Simulation summary

Formula & Symmetry & System & Method & Remark & Result & measured \\
\hline
VCr7 & I4/mmm & - & PET-OMat-S (machine-learned potential) & - & E_f -0.03 eV per atom & - \\
BiTeO3I & P2_1/c & neutral Te on the I site (TeI), simulation box of 24 atoms & DD-r²SCANH & doubtful & computed largest energy gap near the Fermi level 1.984 eV & - \\
Ba2HgSbBi & Cmc2_1 & (100) surface, 7.4 Å thick & HSE06 & - & computed band gap 1.18 eV & - \\
Pb2HgO2Cl2 & C2/m & 2D slab, 2-layer-thick film & rev-vdW-DF2 & - & E_vac − E_VBM 6.14 eV & - \\
CsCl-type RuAl & - & Cr replacing Al (CrAl), 1 out of 16 & r²SCAN+SOC & - & density of states within about 0.4 eV of the Fermi energy 0.696 states/eV per atom & - \\
hexagonal MnCoGe & P63/mmc & - & PBEsol & - & density of states within about 0.4 eV of the Fermi energy 0.784 states/eV per atom; degree of spin polarisation around E_F -10.76 %; maximum local spin moment 2.457 Bohr magnetons & ordered moment 2.4 μB (hexagonal Ni2In-type, for Mn, NMR) \\
Si4GeSn3 & Pmm2 & neutral Si on the Sn site (SiSn) (next to 1 Ge, 2 Si and 1 Sn), simulation box of 32 atoms & r2SCAN & - & average outward displacement of the defect's nearest neighbors -0.172 Å; largest host-atom relaxation distance 0.177 Å & - \\
HfGa2-type TiAl2 & - & Au replacing Al (AuAl) (next to 8 Al and 4 Ti), 1 out of 16 & HSE06 & doubtful: it includes the strain energy of another functional's geometry & ΔE_sub -0.31 eV & - \\
Zr4Sn4Fe2CoNi & P4 & - & mBEEF & - & magnetic moment per atom 0.24 Bohr magnetons per atom & - \\
Cu2Ru3O8 & C2/m & (100) surface, 4.7 Å thick & r²SCAN+rVV10 & doubtful: the cells may be in different spin or electronic states, so their differences needn't come from the stated change & degree of spin polarisation around E_F 52.68 % & - \\
Ge2SeTe & Cm & (010) surface, 4.0 Å thick & PBEsol & - & E_vac − E_VBM 4.59 eV & - \\
MnAu12Ag3 & P4/mmm & - & PBEsol & - & degree of spin polarisation around E_F -11.57 %; maximum local spin moment 4.171 Bohr magnetons & - \\
HfZr2TaS8 & C2/m & Bi replacing S (BiS) (site 3 of 4), 1 out of 16 & HISS & - & density of states within about 0.4 eV of the Fermi energy 0.256 states/eV per atom & - \\
Au5Ag2Al & Pbam & (100) surface, 11.2 Å thick & HSE06 & - & computed band gap 0.00 eV & - \\
Y4CNO2 & I4/mmm & neutral N-on-C antisite, 32-atom cell, from the pure elements & LDA & doubtful: it includes the strain energy of another functional's geometry & E_f -3.28 eV & - \\
Sc6Rh5Ge & Immm & neutral Rh vacancy (VRh) (site 1 of 3), simulation box of 24 atoms & r²SCAN+D3(BJ) & - & density of states within about 0.4 eV of the Fermi energy 0.467 states/eV per atom & - \\
AgSb3 & R-3m & - & LDA & - & density of states within about 0.2 eV of the Fermi energy 0.506 states/eV per atom; mean Fermi speed 10.02 10⁵ m/s & - \\
AgSn4Se5 & I4/m & (100) surface, 9.2 Å thick & PBEsol & - & E_surf 0.30 J m-2 & - \\
Pd12CuSb3 & P4/mmm & neutral Cu on the Sb site (CuSb) (site 1 of 2), simulation box of 32 atoms & PBEsol & - & density of states within about 0.4 eV of the Fermi energy 0.760 states/eV per atom & - \\
Cu2CrGaO4 & C2/m & - & LDA & - & maximum local spin moment 2.924 Bohr magnetons & - \\
TiS3 & P2_1/m & Co replacing S (CoS) (site 3 of 3), 1 out of 24 & r²SCAN+rVV10 & - & computed largest energy gap near the Fermi level 0.297 eV; computed HOMO-LUMO energy gap ΔE_HL 0.297 eV & undoped TiS3 (P21/m): band gap 1.0 eV \\
Pd6AuIn5 & Immm & (001) surface, 13.6 Å thick & r2SCAN & - & work function φ 4.54 eV & - \\
Ba2AuCuAs2 & P-6m2 & - & r2SCAN & - & V/N 26.5 Å3/atom & - \\
SrAg3Ga2 & P-1 & - & vdW-DF-cx & - & density of states within about 0.4 eV of the Fermi energy 0.435 states/eV per atom & - \\